Computed values

[mBEEF] AuPd2In (I4/mmm, #139): formation enthalpy = -0.48 eV per atom
[r2SCAN+SOC] Tl3BiSe4 (I4/mmm): cell volume per atom = 28.0 Å3/atom
[SOGGA] MgCu2Ga (P4/mmm): D(E) averaged from about 0.2 eV below to about 0.2 eV above EF = 0.266 states/eV per atom, mean carrier speed at the Fermi energy = 10.73 10⁵ m/s, shear modulus (VRH average) = 40.06 GPa, isotropic Young's modulus in the Voigt–Reuss–Hill (VRH) scheme = 106.3 GPa, elastic constant C11 = 178.0 GPa, elastic constant C12 = 38.17 GPa
[r2SCAN+rVV10] MgLaRhSi2 (I-4m2, #119): formation enthalpy = -0.78 eV per atom
[PBEsol] In2Ga2Sb3As (P3m1, #156), +1.5% equibiaxial strain in (0001): lowest zone-center optical phonon frequency (negative if imaginary) = 29.74 1/cm
[PBEsol] Cs2Li4BrCl5 (I-42m): ε∞ (isotropic average) = 2.783, mean long-wavelength refractive index = 1.668, double refraction (ne − no) = -0.004
[HSE06] Pb2BiNbO6 (C2/m, #12): cell volume per atom = 15.0 Å3/atom
[PET-OMAD-S (machine-learned potential)] BaAlIn3 (I4mm): shear modulus (VRH average) = 17.06 GPa, isotropic Young's modulus in the Voigt–Reuss–Hill (VRH) scheme = 44.91 GPa, elastic constant C11 = 53.16 GPa, elastic constant C12 = 34.46 GPa, elastic constant C13 = 29.63 GPa, elastic constant C33 = 74.64 GPa
[PBEsol] MgSe2 (R-3m) (remark: without LO-TO splitting): maximum zone-center phonon frequency (no LO-TO splitting) = 276 1/cm
[optB88-vdW] Na3LiH4Se4 (P1) (remark: doubtful): harmonic average of the effective mass of holes over crystal directions = 1.077 m_e
[evGW0@r2SCAN] ordered Mg0.25Cd0.75Te (P3m1, #156): calculated Eg = 2.14 eV
[PBEsol] InVSe2 (P-6m2, #187): formation enthalpy = -0.62 eV per atom
[PET-OMAD-S (machine-learned potential)] Ga2AlP2As (Imm2), +2% biaxial strain in the (010) plane: energy difference ΔE with respect to the unstrained lattice = 7.998 meV per atom, mean in-plane stress σ∥ (positive = tensile) = 2.985 GPa
[DD-r2SCANH] Ga2Te2BrI (Cm), on the lattice of Al2Te2BrI: calculated Eg = 2.43 eV
[rVV10] HfPt3S8 (P-3m1): cell volume per atom = 20.1 Å3/atom
[HSE06] rocksalt MgO, under uniaxial strain of +2.25% in the [111] direction: calculated Eg = 6.38 eV [measured: unstrained MgO (rock salt, Fm-3m): band gap 7.7 eV]
[SevenNet-l3i5 (machine-learned potential)] Ag3SO4F (P-43m, #215): shear modulus (VRH average) = 4.80 GPa, isotropic Young's modulus in the Voigt–Reuss–Hill (VRH) scheme = 14.03 GPa, elastic constant C11 = 62.29 GPa, elastic constant C12 = 56.61 GPa, elastic constant C44 = 6.83 GPa, Poisson's ratio νH in the Hill approximation = 0.460
[SevenNet-l3i5 (machine-learned potential)] NiPt (R-3m, #166), using the RuPt cell parameters: lowest zone-center optical phonon frequency (negative if imaginary) = 39.36 1/cm
[r2SCAN+D3(BJ)-ATM] InGeO3 (P-31m, #162): harmonic average of the effective mass of holes over crystal directions = 0.847 m_e
[vdW-DF-C09] C (R-3m, #166), under uniaxial strain of +2.4% in the [0001] direction: energy difference ΔE with respect to the unstrained lattice = 0.969 meV per atom, tension-positive uniaxial stress = 1.261 GPa
[HSE06] SnGeSi (C2/m, #12), -0.8% equibiaxial strain in (100): cell volume per atom = 25.1 Å3/atom
[DD-RSH-CAM] MgSc2Se2Te2 (P1, #1): calculated minimum vertical band gap = 3.287 eV
[PBEsol+DMFT] W3NbSi2C6 (P3m1, #156): maximum long-time d-shell magnetic moment in the paramagnetic phase = 0.064 Bohr magnetons, largest unscreened (instantaneous) d-shell local moment = 1.651 Bohr magnetons, m*/m_band = 1.018
[HSE06] MgZn3O4 (P-43m), -4.5% uniaxial strain along [001], other dimensions held: calculated Eg = 3.11 eV [measured: Mg0.25Zn0.75O (alloy, wurtzite, P63mc): band gap 3.8 eV (film, 300 K, optical absorption)]